Calculations on Br substituting for Cl in Hg3AsS4Cl (P63mc) (1 in 4) with TASK yield a theoretical width of the largest electronic gap close to E_F of 2.524 eV and a theoretical ε(lowest unoccupied) − ε(highest occupied) of 2.524 eV. Experimentally, Hg3AsS4Cl (P63mc) has an optical gap of 2.41 eV (taken as an indirect gap, at room temperature, from a Tauc plot of absorption, on a single crystal). With DFT-LDA, we obtain for a neutral Br monovacancy in Ag₂HgBr₂I₂ (P2, #3) (28-site supercell) (remark: doubtful: the moment doesn't fit the electron count, so bands are partly filled on this k-mesh) a theoretical width of the largest electronic gap close to E_F of 0.358 eV and a theoretical ε(lowest unoccupied) − ε(highest occupied) of 0.000 eV. Calculations on BeZn₃Te₄ (beryllium zinc telluride) (P4̄m2, #115) with hybrid DFT (HSE06) yield a theoretical width of the largest electronic gap close to E_F of 2.633 eV and a theoretical ε(lowest unoccupied) − ε(highest occupied) of 2.633 eV. With hybrid DFT (HSE06), we obtain for Bi incorporated on the Si sublattice in Cu₂SiS₃ (Cmc2₁, #36) (1 out of 6) a theoretical width of the largest electronic gap close to E_F of 2.078 eV and a theoretical ε(lowest unoccupied) − ε(highest occupied) of 0.000 eV. Experiment gives undoped Cu2SiS3 (Cc) a band gap of 2.56 eV (powder). With DD-r2SCANH, we obtain for P incorporated on the As sublattice in Ba₂ScAsO₆ (Fm3̄m, #225) (1 out of 4) a theoretical width of the largest electronic gap close to E_F of 5.306 eV and a theoretical ε(lowest unoccupied) − ε(highest occupied) of 5.306 eV. Calculations on Ag substituting for Cu in SrCu2O2 (I41/amd) (1 in 12) with DD-r2SCANH yield a theoretical width of the largest electronic gap close to E_F of 3.510 eV and a theoretical ε(lowest unoccupied) − ε(highest occupied) of 3.510 eV. In the lab, SrCu2O2 (I41/amd) shows an optical gap of 3.34 eV (at an unstated temperature, by spectroscopic ellipsometry, on a polycrystal). Calculations on Pb₃SeTe₂ (P1̄, #2) with GW (G₀W₀@r2SCAN) yield a theoretical width of the largest electronic gap close to E_F of 0.911 eV and a theoretical ε(lowest unoccupied) − ε(highest occupied) of 0.911 eV. Calculations on HfGe₂Si₃N₈ (C2/m, #12) with optB88-vdW yield a theoretical width of the largest electronic gap close to E_F of 1.334 eV and a theoretical ε(lowest unoccupied) − ε(highest occupied) of 1.334 eV.